We ran r2SCAN meta-GGA on YAuCuIn (Imm2, orthorhombic) and found that its mean atomic volume is 20 Å^3/atom.
When V8Rh (I4/mmm) (-1.2% uniaxial strain along [001]) is calculated with PET-OMat-S (machine-learned potential), the mean atomic volume is 13 Å^3/atom.
We ran r2SCAN meta-GGA on MgCdZn$_{2}$O$_{4}$ (P$\bar{4}$2m, tetragonal) and found that its mean atomic volume is 13 Å^3/atom.
We ran PET-OMAD-S+D3(BJ) (machine-learned potential) on GaAl$_{3}$N$_{4}$ (P$\bar{4}$m2, tetragonal) ((001) biaxial strain, ε = -3.6%) and found that its mean atomic volume is 10 Å^3/atom.
We ran r2SCAN meta-GGA on SrGeTeO$_{6}$ (P312, trigonal) and found that its mean atomic volume is 14 Å^3/atom. When SrGeTeO6 (P312) is measured, the volume is 13.34 Å³/atom (diffraction).
We ran PET-OMat-S (machine-learned potential) on HfLiZn (P$\bar{6}$m2, hexagonal) and found that its mean atomic volume is 17 Å^3/atom.
We ran EAM (force field) on CoNi$_{5}$ (P4/mmm, tetragonal) and found that its mean atomic volume is 11 Å^3/atom.
We ran HSE06 hybrid DFT on ZnPbAsSb (Cc, monoclinic) and found that its mean atomic volume is 30 Å^3/atom.
We ran r2SCAN+rVV10 on CrGa$_{2}$S$_{4}$ (P$\bar{3}$m1, trigonal) ((0001) biaxial strain, ε = +0.75%) and found that its mean atomic volume is 20 Å^3/atom.
We ran r2SCAN meta-GGA on ZnBi2F8 (C2/m) and found that its mean atomic volume is 14 Å^3/atom.
We ran DFT-LDA on W$_{7}$Ir (Pm$\bar{3}$, cubic) and found that its mean atomic volume is 15 Å^3/atom.
We ran MS1 on TiCu$_{2}$ (P6/mmm, hexagonal) and found that its mean atomic volume is 13 Å^3/atom.
When cubic RbBH$_{4}$ (F$\bar{4}$3m, cubic) is calculated with r2SCAN meta-GGA, the mean atomic volume is 14 Å^3/atom.
When CdZn$_{3}$Se$_{3}$Te (R3m, rhombohedral) is calculated with DFT (PBEsol), the mean atomic volume is 25 Å^3/atom.
We ran r2SCAN meta-GGA on CsRbK$_{2}$S$_{2}$ (P4mm, tetragonal) and found that its mean atomic volume is 35 Å^3/atom.
When LaPtAl$_{4}$Ge$_{2}$ (R$\bar{3}$m, rhombohedral) is calculated with DFT (PBEsol), the mean atomic volume is 20 Å^3/atom.